First-principles data

DFT (PBEsol) gives a neutral Ta-on-Nb antisite (site 2 of 3) in HfTa2Nb3N6 (Pm) (24-atom cell, from the pure elements) an E_f of 0.10 eV. DFT-LDA predicts that In2Sc3GaN6 (Cm) has a conduction-band effective mass of 0.33 mₑ. optB88-vdW predicts that a nanosheet of ordered PtSe1.75Te0.25 (Cm) (1 layer) (remark: doubtful) has an electron affinity (EA) of 4.87 eV. DFT (PBE) predicts that Cu2OSe (P-4m2) has a ΔH_f of -0.29 eV atom⁻¹. MACE-MPA-0 (machine-learned potential) gives Ge2NPO (Cc) a bulk elastic modulus of 50 GPa. DFT (PBE) gives ordered Ge0.5Sn0.5O2(1 0 0) (Cmmm) (13.1 Å film) an electron affinity (EA) of 7.28 eV. PBE+D3(BJ) gives GaBiCS (R3m) a computed VBM–CBM gap of 1.27 eV. When InI (Cmcm) is measured, the volume is 37.35 Å³/atom (diffraction). PBE+SOC gives InI (Cmcm) a mean atomic volume of 39.1 Å3/atom. SevenNet-0 (machine-learned potential) gives neutral v_Ti in ordered Zr0.5Ti0.5N (R-3m) (28-atom cell, from the pure elements) an E_f of 3.44 eV. PET-MAD-S 1.6+D3(BJ) (machine-learned potential) predicts that ordered CdSe0.8Te0.1S0.1 (C222) has a bulk elastic modulus of 50 GPa. PBE+D3(BJ) predicts that HfSSe (C2/m) (remark: doubtful) has a conduction-band effective mass of 0.43 mₑ. r2SCAN meta-GGA predicts that W_Ta in MoTa (Cmmm) (1 in 16) has an average DOS within approximately ±0.4 eV of the Fermi level of 0.640 states/eV per atom.